DFT results

With r2SCAN+rVV10, we obtain for Ag$_2$GeHgTe$_4$ in I-4 a bulk modulus of 46 GPa.
With r2SCAN+D4, we obtain for Te$_6$ThZr in Pm a bulk modulus of 26 GPa.
Calculations on TlCuZn2As2S6 in I-42m with r²SCAN yield a bulk modulus of 40 GPa.
With r²SCAN, we obtain for MgAl2SiAs4 in I-42m a bulk modulus of 71 GPa.
Calculations on Mg$_4$S$_6$Th in Cmcm with r²SCAN yield a bulk modulus of 76 GPa.
Calculations on C$_{12}$HfTa$_{23}$ in P3m1 with r²SCAN yield a bulk modulus of 268 GPa.
With r²SCAN, we obtain for C$_5$Hf$_8$ in R-3m a bulk modulus of 178 GPa.
With r²SCAN, we obtain for MoSeV$_2$ in P4/nmm a bulk modulus of 73 GPa.
Calculations on CaCo$_6$O$_{12}$ in C2/c with r2SCAN+U yield a bulk modulus of 50 GPa.
With r²SCAN, we obtain for Cs4NiPdSbP3 in Imm2 a bulk modulus of 17 GPa.
Calculations on La2ZnGaSiAsO2 in R3m with r²SCAN yield a bulk modulus of 87 GPa.
In the lab, AlF3 (R-3c) shows a bulk modulus of 53.06 GPa (powder, 295 K, diamond-anvil X-ray diffraction). With r²SCAN, we obtain for AlF$_3$ in Im-3 a bulk modulus of 54 GPa.
Experiment gives CaCu2Si2 (I4/mmm) a bulk modulus of 93 GPa. With r2SCAN+rVV10, we obtain for CaCu2Si2 in I4/mmm a bulk modulus of 104 GPa.
With r2SCAN+rVV10, we obtain for GaInSe$_3$ in Cc a bulk modulus of 34 GPa.
With r²SCAN, we obtain for Co$_2$MgO$_4$ in Cmcm a bulk modulus of 228 GPa.
Calculations on CaNd3Te4 in I4/mmm with r²SCAN yield a bulk modulus of 57 GPa.
Calculations on half-Heusler PtSbTi with LDA yield a bulk modulus of 151 GPa.
With r²SCAN, we obtain for GeO$_8$Te$_3$ in Ia-3 a bulk modulus of 45 GPa.
With r²SCAN, we obtain for Mn4Al3Si5 in P4mm a bulk modulus of 183 GPa.
With r2SCAN+rVV10, we obtain for BaIn$_4$Te$_7$ in P4/mbm a bulk modulus of 31 GPa.
Calculations on Sc3As2S in Immm with r2SCAN+rVV10 yield a bulk modulus of 98 GPa.
With r²SCAN, we obtain for Fe$_2$Ga in P-3m1 a bulk modulus of 159 GPa.
Calculations on F$_6$Fe$_2$Pd in P4$_2$/mnm with r2SCAN+U yield a bulk modulus of 108 GPa.
With r2SCAN+rVV10, we obtain for IrLiMgSn in F-43m a bulk modulus of 115 GPa.